Computed values

PET-OMat-S (machine-learned potential) run on Pt2Se6Ti (P-3m1), neutral Ti-site vacancy (V_Ti), vs. pure elements, 36 atoms/cell (remark: doubtful: it includes the strain energy of another functional's geometry) finished: formation energy E_f = 4.6 eV
PBEsol run on AsGaPTl (R3m), Pb on the Ga site (Pb_Ga), with 14.3% lead finished: lattice parameter a = 4.177 Å, lattice parameter c = 20.36 Å, ⟨d⟩ from the doped site to its 4 NNs = 2.737 Å, ΔV/V (per-atom volumes) = 3.221 %
PBE run on NiSi2Zr (Pmn21), (010) slab, 5.7 Å thick film finished: density of states within about 0.2 eV of the Fermi energy = 0.590 states/eV per atom
PBEsol run on Ti2Mo2CN (I-4m2), (100) surface, 8.4 Å film finished: surface energy γ = 2.2 J m⁻²
HSE06@PBE run on S2Se4Sn3 (C2/m), 2D slab, thickness of 2 layers finished: CBM depth below vacuum = 5.0 eV
r2SCAN run on O3-type CrNaS2 finished: mean atomic volume = 18 A^3/atom; vs experiment: volume = 17.77 Å³/atom (300 K, diffraction)
PBE0 run on Ge5Si7 (P3m1), neutral Ge vacancy (site 4 of 5), 36-atom cell (remark: doubtful) finished: total magnetic moment per cell = 0.500 μB, maximum site-projected spin moment = 0.064 μB
PBE0@PBE run on Si (P-1), neutral vacancy (V_Si) (site 1 of 4), 32-atom supercell finished: computed maximum gap around the Fermi energy = 1.248 eV, computed energy gap between occupied and unoccupied states = 1.248 eV; vs experiment: undoped Si (adamantine, Fd-3m): band gap = 1.12 eV (300 K)
PBE run on ordered SrHf0.5Ti0.5O3 (I4/m), (100) slab, 8.4 Å thick film finished: ionisation energy = 6.2 eV
PET-MAD-S 1.6+D3(BJ) (machine-learned potential) run on Zn3CdCl6Br2 (P3m1) finished: E_f = -1.3 eV/atom
PBE run on Hf2Pd (I4/mmm), (110) slab, 11.5 Å thick film (remark: doubtful: it includes the strain energy of another functional's geometry) finished: surface energy γ = 1.8 J m⁻²
PBE run on 2H-AlP, (11-20) slab, 7.8 Å thick film finished: ionisation energy = 5.9 eV